Simulation summary

Compound; Symmetry; Functional; Result; measured
(001) tetragonal BeZnPb4Si4O14 surface; P-4; r2SCAN meta-GGA; H2O adsorption energy -0.64 eV; -
HfSeS; R3m; vdW-DF-cx; "ρ 6.74 g/cm³; ΔE vs. competing phases 10 meV/atom"; -
(11-20) trigonal Al29In6P36H3 surface; P3m1; r2SCAN meta-GGA; γ_surf 0.8 J/m²; -
tetragonal strontium metatantalate (SrTa2O6); I4/mmm; r2SCAN meta-GGA; formation enthalpy -3.2 eV atom⁻¹; -
SnO2; Pbca; r2SCAN+rVV10; V/N 13 A^3/atom; SnO2 (P42/mnm): volume 11.91 Å³/atom (diffraction)
tetragonal Bi2CaO4; I4/mmm; r2SCAN+rVV10; bulk elastic modulus 53 GPa; -
Fe2TiO5; Cmc21; r2SCAN+U; V/N 11 A^3/atom; Fe2TiO5 (C2/c): volume 10.43 Å³/atom (diffraction)
cubic Ti21Y6C26; Fm-3m; r2SCAN meta-GGA; bulk elastic modulus 207 GPa; -
tetragonal Au2SrF8; I-4; r2SCAN+rVV10; "shear modulus 10 GPa; modulus of elasticity in tension 27 GPa"; -
trigonal Ta2Hf6PbSb4S24; P-31m; r2SCAN meta-GGA; "ρ 4.88 g/cm³; ΔE vs. competing phases 35 meV/atom; crystal binding energy relative to isolated atoms 4.89 eV atom⁻¹"; -
monoclinic Be2B5C5; P21/m; r2SCAN meta-GGA; formation enthalpy 0.0 eV atom⁻¹; -
(010) CrVO4-type vanadium(III) phosphate surface; Cmcm; r2SCAN meta-GGA; E_vac − E_VBM 6.9 eV; -